Computed values

Task: estimate the vdW-DF-C09 result for SnGeTe₄ (P-3m1).
Answer: volume 29.6 Å³ per atom

Task: estimate the GGA-PBE result for AsPO₅ (Cc).
Answer: volume 15.2 Å³ per atom
As measured, AsPO5 (P212121) has a volume of 11.14 Å³/atom (diffraction).

Task: estimate the GGA-PBEsol result for TiSnS₄ (P-4m2).
Answer: volume 19.7 Å³ per atom

Task: estimate the SevenNet-0 (machine-learned potential) result for Hf2NiCu (Amm2) (+1% biaxial strain in the (001) plane).
Answer: volume 16.9 Å³ per atom

Q: What does AM05 give for WZrN₂ (P-6) (-1.5% biaxial strain in the (10-10) plane)?
A: The volume is 11.3 Å³ per atom.

Task: estimate the LDA+U result for BiKGe₂O₆ (I-42m).
Answer: volume 10.6 Å³ per atom

Task: estimate the PET-MAD-S 1.6 (machine-learned potential) result for Zn₃BeMg₂Te₆ (P3m1).
Answer: volume 29.2 Å³ per atom

Task: estimate the SevenNet-l3i5 (machine-learned potential) result for In₃Ca₂As₃ (P4mm) (-1% uniaxial strain along [110]).
Answer: volume 25.9 Å³ per atom